With PBEsol+D3, we obtain for In₂Al₃As₄Sb [R3m] a harmonic mean of the directional hole effective masses of 0.153 m₀.

With PBEsol, we obtain for SiGe₃ [P4̄m2] (remark: doubtful: the gap is so narrow that the bands may be inverted) an electron band mass of 0.10 m₀.

With LDA, we obtain for SnGe2SiO8 [Pmmm] a theoretical smallest valence-to-conduction band gap at the same k-point of 1.292 eV.

Calculations on PbGeF₈ [C2/m] (using the SnGeF₈ cell parameters) with PBE0 yield a theoretical Eg of 4.92 eV.

Calculations on MoWO₅ [Amm2] with PBEsol yield a N(E) within ~0.2 eV of EF of 0.324 states/eV per atom.

With PBE, we obtain for BaSrNb₂O₆ [Fm3̄m] ((001) biaxial strain, ε∥ = -2.25%, ε⊥ = 0) a N(E) within ~0.2 eV of EF of 0.233 states/eV per atom, a strain energy per atom of 20.39 meV atom⁻¹ and an average in-plane stress (σxx + σyy)/2 (tensile > 0) of -10.99 GPa.

With MS2, we obtain for CaHfRu4Ge4 [C2/m] (remark: doubtful: it includes the strain energy of another functional's geometry) a formation energy from the elements of -0.43 eV/atom.

Calculations on Zr₂SnHfO₈ [I4̄2m] with MACE-MPA-0 (machine-learned potential) (remark: without LO-TO splitting) yield an ω_max(Γ) of 696 1/cm.

Calculations on LaSn₂NbO₆ [P4/mmm] with SevenNet-0 (machine-learned potential) yield a lowest optical-branch frequency at the BZ center (negative for an imaginary mode) of -383.4 1/cm.

Calculations on an isolated sheet of PbSc₂Te₄ with r2SCAN yield an ionisation energy of 5.62 eV.

Calculations on HfSi [Cmmm] with LDA yield a N(E) within ~0.2 eV of EF of 0.376 states/eV per atom and a mean Fermi velocity ⟨vF⟩ of 5.478 10⁵ m/s.

With PBE, we obtain for MgZnAl₄O₈ [Cm] ((001) biaxial strain, ε∥ = +1.5%, ε⊥ = 0) an electron band mass of 0.33 m₀.

Calculations on LiAlTe₂ [R3m] with PBEsol (remark: without LO-TO splitting) yield an ω_max(Γ) of 406 1/cm.

With PW91, we obtain for WMo₃N₄ [P6̄m2] a D(EF) of 0.340 states/eV per atom.

With WC, we obtain for In3AlP4 [Cm] (-1.6% uniaxial strain along [001]) a theoretical Eg of 0.98 eV. In the lab, In3AlP4 (alloy, P63mc) shows a band gap of 2.05 eV (nanostructure, 300 K, cathodoluminescence).

With PBE0, we obtain for tiemannite (HgSe) a theoretical Eg of 0.00 eV. In experiments on it, the band gap is 0.0 eV (zero-gap material).

With rev-vdW-DF2, we obtain for MoReSTe3 [P3m1] a formation energy from the elements of -0.14 eV/atom.

Calculations on Mg₃Zn₂O₅ [C2/m] (-0.8% isotropic strain within the (001) plane) with PBEsol yield a theoretical smallest valence-to-conduction band gap at the same k-point of 2.663 eV.

Calculations on Pt₂Al₃ [P3̄m1] (at a pressure of 15 GPa) with MACE-MPA-0 (machine-learned potential) yield a mean atomic volume of 15.0 Å³/atom.

Calculations on MnFeNi₂ [Pmmm] ((001) biaxial strain, ε∥ = +2%, ε⊥ = 0) with AM05 yield a N(E) within ~0.4 eV of EF of 0.967 states/eV per atom and a maximum local spin moment of 2.973 μB.

With PBEsol, we obtain for W₂Mo₂BP [P2₁] (under uniaxial strain of +1.5% in the [100] direction, other dimensions fixed) a N(E) within ~0.4 eV of EF of 0.554 states/eV per atom, a strain energy per atom of 4.438 meV atom⁻¹ and a σ_uniaxial (tensile > 0) of 6.947 GPa.

Calculations on NiHfO3 [R-3] with SevenNet-l3i5 (machine-learned potential) yield a lowest optical-branch frequency at the BZ center (negative for an imaginary mode) of 110.1 1/cm.

Calculations on GaScAl₂O₆ [R3] (-2.25% isotropic strain within the (0001) plane) with PBEsol yield an electron band mass of 0.46 m₀.

Calculations on Ba2YInSe5 [Cmc21] (+4.5% biaxial strain in the (001) plane, other dimensions held) with optB88-vdW yield a theoretical smallest valence-to-conduction band gap at the same k-point of 0.969 eV. As measured, unstrained Ba2YInSe5 (Cmc21) has a band gap of 2.31 eV (powder, diffuse reflectance).

Calculations on Cd2HgS2Se [Imm2] with Stillinger-Weber (force field) yield a VRH shear modulus G of 32.13 GPa, a Hill Young's modulus EH of 81.62 GPa, a Voigt-Reuss-Hill Poisson ratio ν_VRH of 0.270, a polycrystalline longitudinal elastic wave velocity vl of 4.096 km/s, a transverse wave speed cT in a polycrystalline solid of 2.298 km/s and a Debye temperature from elastic constants of 257.5 K.

With PBE, we obtain for V2AlO4 [I41/amd] (-0.5% biaxial strain in the (001) plane) a lattice strain Δd/d0 of the (001) planes of 0.462 %.

With PBE, we obtain for Li16Ta2N8O [R-3] an a of 5.980 Å, a length of lattice vector c of 25.47 Å, a volumetric mass density of 3.795 g/cm³, an avg. NN distance rNN of 2.010 Å, a minimum first-shell distance around O of 1.968 Å and a longest O–neighbour distance in the first coordination sphere of 2.041 Å.

With PBE, we obtain for Pb₆SnS₇ [R3̄m] (remark: doubtful) an electron band mass of 0.14 m₀.

Calculations on Cs₂NiAs₂ [Cmcm] with PBE yield a net magnetic moment μ of 0.00 μB per atom.

With SevenNet-0 (machine-learned potential), we obtain for Sc2GaAlO6 [P-6m2] (-1.2% biaxial strain in the (11-20) plane) a mean atomic volume of 10.8 Å³/atom.

Calculations on TaVO₄ [Cmmm] with PBE yield a mean atomic volume of 11.3 Å³/atom.

Calculations on HfSiC₂ [P6₃mc] with PW91 yield an electron band mass of 0.31 m₀.